First-principles data

crystal	symmetry	system	theory	atomic volume [Å^3/atom]	experiment
CaNi4O8	R-3m	-	r²SCAN+U	11.9	-
CNNbTa	R3m	no spin	r²SCAN	11.1	-
dinickel orthosilicate (Ni2SiO4)	Pnma	-	r²SCAN+U	10.2	volume = 10.10 Å³/atom (298 K, diffraction)
SmGeSb	Cmcm	-	r²SCAN	25.1	-
CdNa2O2	C2/c	-	r²SCAN	14.9	-
γ-Ba4O9Ta2	P6_3/m	-	r²SCAN	17.7	volume = 17.83 Å³/atom (diffraction)
KLaP2S6	P2_1	-	r²SCAN	25.1	KLaP2S6 (P21/c): volume = 24.10 Å³/atom (169 K, diffraction)
Ge6La2NiPt	P4mm	-	r²SCAN	19.6	-
SrMnN	P42/mmc	-	r²SCAN	18.6	-
Ra3TiS5	I4/mcm	-	r²SCAN+rVV10	29.3	-
Cr2O4Sr	Fd-3m	-	r²SCAN+U	12.5	Cr2O4Sr (Pmmn): volume = 12.51 Å³/atom (diffraction)
CoTc2O8	C2/c	-	r²SCAN	14.5	-
SiCCl3F3	C2/m	-	r²SCAN+rVV10	20.1	volume = 21.24 Å³/atom (diffraction)
spinel magnesium scandium sulfide	-	-	r²SCAN	21.6	volume = 21.43 Å³/atom (diffraction)
Cu2Mn5O12	P-1	-	GGA-PBE	10.7	-
AlCaLuO4	C2	-	r²SCAN	11.1	-
Li2MgBi	Fm-3m	-	r²SCAN	20.8	-
AgAuLa	Pnma	no spin	r²SCAN	24.2	-
Ga2Nb3Ti4	I4/mmm	-	r²SCAN	16.8	-
F6GaY	R-3	-	GGA-PBE	16.9	-
Ba2BiTaO6	I4/m	-	r²SCAN	15.8	-
Cr3FeS6	P-1	-	r²SCAN	18.2	-
IrSiZr	Pnma	-	GGA-PBE	16.2	-
Mn2O8Pt3	C2/m	-	r²SCAN+U+rVV10	12.0	-
O6Th2U	P-3m1	-	r²SCAN	14.3	-
tetragonal AuCl3Cs	I4/mmm	-	GGA-PBE	33.0	volume = 30.49 Å³/atom (diffraction)
MnTiO2F2	I41md	-	r²SCAN+U	11.6	-
HfKO3Tl	P2_1/m	-	HSE	22.2	-
CsCo2As2	I4/mmm	-	r²SCAN+rVV10	21.0	-
ScMg5Pt6Sn3	P3m1	-	GGA-PBE	19.5	-
ordered Zr0.5Ti0.5Se	P2_1/m	-	r²SCAN	19.2	-
Ni2O5P	I4_1/amd	-	GGA-PBE	10.6	-